When Na5SbSe8W (C2) is calculated with r2SCAN+rVV10, the G is 8 GPa and the Young's modulus (Y) is 20 GPa.

We ran r2SCAN meta-GGA on AgIn2Zr5 (Cmmm) and found that its G is 40 GPa and its Young's modulus (Y) is 107 GPa.

We ran r2SCAN+rVV10 on F7NbXe (P-1) and found that its G is 6 GPa and its Young's modulus (Y) is 16 GPa.

When InVO4 (Cmcm) is calculated with r2SCAN+rVV10, the G is 45 GPa and the Young's modulus (Y) is 116 GPa.

When HfO24Sc15 (R-3) is calculated with r2SCAN meta-GGA, the G is 85 GPa and the Young's modulus (Y) is 220 GPa.

We ran r2SCAN meta-GGA on C4Ge5Mn15 (P4/m) and found that its G is 59 GPa and its Young's modulus (Y) is 146 GPa.

When GeSr4Zn2 (Pnma) is calculated with r2SCAN meta-GGA, the G is 16 GPa and the Young's modulus (Y) is 40 GPa.

When Al2OsRu2Ti (Pmma) is calculated with r2SCAN meta-GGA, the G is 119 GPa and the Young's modulus (Y) is 305 GPa.

We ran r2SCAN meta-GGA on BaPbHf2O6 (Fm-3m) and found that its G is 103 GPa and its Young's modulus (Y) is 260 GPa.

We ran r2SCAN meta-GGA on Ag3CuO6Rh2 (C2/m) and found that its G is 38 GPa and its Young's modulus (Y) is 105 GPa.

We ran r2SCAN meta-GGA on Sr2PI (R-3m) and found that its G is 20 GPa and its Young's modulus (Y) is 49 GPa.

We ran r2SCAN meta-GGA on Co3CsO6 (Cmcm) and found that its G is 31 GPa and its Young's modulus (Y) is 81 GPa.

We ran r2SCAN meta-GGA on NiScTe2 (Pmna) and found that its G is 13 GPa and its Young's modulus (Y) is 34 GPa.

We ran r2SCAN+rVV10 on Se3SrTe (P2_12_12_1) and found that its G is 21 GPa and its Young's modulus (Y) is 53 GPa.

We ran r2SCAN meta-GGA on Ir4Sb3Te5 (R3) and found that its G is 81 GPa and its Young's modulus (Y) is 202 GPa.

We ran r2SCAN meta-GGA on Al3N4Nb (P6_3/mmc) and found that its G is 237 GPa and its Young's modulus (Y) is 560 GPa.

Experimentally, Cu3Sn (Pmmn) has a shear modulus of 46.7 GPa (ultrasonic pulse-echo). Experimentally, Cu3Sn (phase not stated) has a Young's modulus of 134.2 GPa (nanoindentation). We ran r2SCAN meta-GGA on Cu3Sn (P63/mmc) and found that its G is 47 GPa and its Young's modulus (Y) is 126 GPa.

When Co2NiSi (I-4m2) is calculated with r2SCAN meta-GGA, the G is 88 GPa and the Young's modulus (Y) is 231 GPa.

We ran r2SCAN meta-GGA on Co2MnSb2Ti (I-42d) and found that its G is 68 GPa and its Young's modulus (Y) is 174 GPa.

When BeHgTe3Zn (C222_1) is calculated with r2SCAN+rVV10, the G is 25 GPa and the Young's modulus (Y) is 64 GPa.

We ran r2SCAN+D4 on BiSe (R3m) and found that its G is 12 GPa and its Young's modulus (Y) is 31 GPa.

We ran r2SCAN meta-GGA on AlCaO4Y (Aem2) and found that its G is 104 GPa and its Young's modulus (Y) is 259 GPa.

When Ca2Cl5Rb (C2/m) is calculated with r2SCAN+rVV10, the G is 6 GPa and the Young's modulus (Y) is 15 GPa.

When Co2Mn4O11 (P-1) is calculated with r2SCAN+U, the G is 136 GPa and the Young's modulus (Y) is 338 GPa.

When Na3Ba2AgTe4 (P-3m1) is calculated with r2SCAN+rVV10, the G is 14 GPa and the Young's modulus (Y) is 37 GPa.

We ran r2SCAN meta-GGA on La6Ac2O10NF (P2/m) and found that its G is 41 GPa and its Young's modulus (Y) is 110 GPa.

We ran r2SCAN+rVV10 on CsCl-type RuSi (Pm-3m) and found that its G is 126 GPa and its Young's modulus (Y) is 331 GPa.

We ran r2SCAN+rVV10 on ordered TaGa2.5Al0.5 (I-4m2) and found that its G is 67 GPa and its Young's modulus (Y) is 174 GPa.

When ClNbO9TiV2 (P4/n) is calculated with r2SCAN+U+rVV10, the G is 34 GPa and the Young's modulus (Y) is 81 GPa.

When As2Ba2Mg2Se (R-3m) is calculated with r2SCAN meta-GGA, the G is 32 GPa and the Young's modulus (Y) is 77 GPa.

When Mg4NiO48P16V3 (P-1) is calculated with r2SCAN+U, the G is 46 GPa and the Young's modulus (Y) is 112 GPa.

When CsNaBa2Hg2Se2S2F2 (C2/m) is calculated with r2SCAN+rVV10, the G is 20 GPa and the Young's modulus (Y) is 52 GPa.